According to HSE06+BSE, LuHI₂ (P6₃/mmc, no. 194) has a refractive index at 589 nm including excitonic effects of 2.592.
At the HSE06+BSE level, LuY₃La₂O₉ (P3m1, no. 156) (+1.6% biaxial strain in the (10-10) plane) shows a refractive index at 589 nm including excitonic effects of 2.141.
According to HSE06+BSE, Ag₄SeF₂ (I4/mmm, no. 139) (on the lattice of Ag4SF2) has a refractive index at 589 nm including excitonic effects of 2.556.
According to G0W0+BSE, SrPbSn2O6 (I-42m) has a refractive index at 589 nm including excitonic effects of 2.188.
According to HSE06+BSE, Ge2N2O (Cmc21) (-0.75% uniaxial strain along [100]) has a refractive index at 589 nm including excitonic effects of 2.083. Measurements on Ge2N2O (phase not stated) find a refractive index of 1.8 (film, GeO2 layer nitrided by long ammonia anneal).
At the HSE06+BSE level, HfSrO₃ (Cmcm, no. 63) (-1% uniaxial strain along [100]) shows a refractive index at 589 nm including excitonic effects of 1.806.
At the G0W0+BSE level, spinel Al₂CdO₄ (at 4 GPa) shows a refractive index at 589 nm including excitonic effects of 1.857.
According to HSE06+BSE, K2NiF4-type Ca₂GeO₄ (I4/mmm, no. 139) (-0.75% biaxial strain in the (001) plane) has a refractive index at 589 nm including excitonic effects of 2.018.
At the HSE06+BSE level, CdCa₂BaSi₂O₈ (P3̄m1, no. 164) shows a refractive index at 589 nm including excitonic effects of 1.889.
According to G0W0+BSE, Zn₄BeMgS₆ (Cm, no. 8) (+2% uniaxial strain along [100], other dimensions held) has a refractive index at 589 nm including excitonic effects of 2.412.
At the HSE06+BSE level, Sr2Y2O5 (P4/mmm) shows a refractive index at 589 nm including excitonic effects of 2.061.
At the G0W0+BSE level, Ga₂BN₃ (Imm2, no. 44) (at 7.5 GPa) shows a refractive index at 589 nm including excitonic effects of 2.389.
At the HSE06+BSE level, α-Ga2O3 (R-3c) shows a refractive index at 589 nm including excitonic effects of 2.007. When Ga2O3 (R-3c) is measured, the refractive index is 2.01 (film, 269 nm, at 633 nm, spectroscopic ellipsometry).
At the HSE06+BSE level, Ca₅BaO₆ (C2/m, no. 12) (on the lattice of BaSr5O6) shows a refractive index at 589 nm including excitonic effects of 2.036.
At the HSE06+BSE level, InGaO3 (Cmc21) shows a refractive index at 589 nm including excitonic effects of 2.015.
At the HSE06+BSE level, antipolar orthorhombic HfO₂ (+2% uniaxial strain along [100], other dimensions held) shows a refractive index at 589 nm including excitonic effects of 2.227. As measured, unstrained HfO2 (phase not stated) has a refractive index of 2.122 (at 589 nm).